Computed values

compound & space group & case & theory & remark & cell volume per atom [A^3/atom] & lab value \\
\hline
AgIn & P4/mmm & +1% biaxial strain in the (100) plane & PET-OMat-S (machine-learned potential) & - & 21.2 & - \\
Pt2Si & I4/mmm & - & DFT (r2SCAN) & - & 15.5 & volume 15.49 Å³/atom (diffraction) \\
wurtzite GaN & - & uniaxially strained by +1.5% along [11-20] & Tersoff (force field) & - & 11.5 & unstrained GaN (P63mc): volume 11.52 Å³/atom (diffraction) \\
face-centered cubic Pd & - & - & DFT (PBE) & - & 15.3 & volume 14.71 Å³/atom (diffraction) \\
Mn2NiMgAl4 & Pmmm & - & PET-OMat-S (machine-learned potential) & - & 14.1 & - \\
NaBiTi2O6 & C2/m & +2% biaxial strain in the (100) plane & DFT (r2SCAN) & - & 15.6 & - \\
Bi2O2Se & I4/mmm & at 1.5 GPa & MACE-MPA-0 (machine-learned potential) & - & 18.8 & Bi2O2Se (I4/mmm) at ambient pressure: volume 18.49 Å³/atom (diffraction) \\
Ba2TiSnO6 & P4/mmm & +1% biaxial strain in the (001) plane & PET-OMAD-S (machine-learned potential) & - & 13.5 & - \\
NaBiS2 & I41/amd & - & DFT (LDA) & - & 22.1 & - \\
FePtNi2 & R-3m & uniaxially strained by +0.5% along [0001] & EAM (force field) & - & 12.0 & - \\
In8As5Sb3 & Pm & +1.5% biaxial strain in the (100) plane & DFT (PBE) & - & 32.8 & - \\
TlCaCl3 & Pm-3m & - & DFT (r2SCAN) & - & 30.4 & - \\
HfN & P63/mmc & - & DFT (PBE) & - & 12.1 & HfN (Fm-3m): volume 11.53 Å³/atom (diffraction) \\
GaAl2BN4 & Cm & - & DFT (PBEsol) & - & 9.5 & - \\
GdPdAl3 & Cmmm & - & PBE+U & - & 20.4 & - \\
ordered In0.5Al0.5N & P3m1 & uniaxially strained by +1.5% along [0001] & DFT (r2SCAN) & - & 13.0 & - \\
NaNbSe3 & R3c & - & DFT (PBE) & - & 25.4 & - \\
Au2ClBr & P3m1 & - & DFT (PBEsol) & - & 24.9 & - \\
LaYAl2O6 & P4/mmm & - & WC & - & 10.4 & - \\
Cu2AuIn & F-43m & at 8 GPa & DFT (PBEsol) & - & 14.5 & - \\
Li3Ag3H5Br & P3m1 & - & DFT (PBEsol) & - & 11.4 & - \\
Ba2LaNbO6 & C2/m & biaxially strained by -1.6% in the (010) plane & DFT (PBEsol) & - & 15.5 & unstrained Ba2LaNbO6 (C2/m): volume 16.10 Å³/atom (diffraction) \\
Co3Cu2 & C2/m & biaxially strained by +1.6% in the (100) plane & MACE-MPA-0 (machine-learned potential) & - & 11.5 & - \\
HgZn2PSb & P4mm & - & DFT (LDA) & doubtful: it relaxed to a cell whose proportions differ from the given one's by over 8% & 21.2 & - \\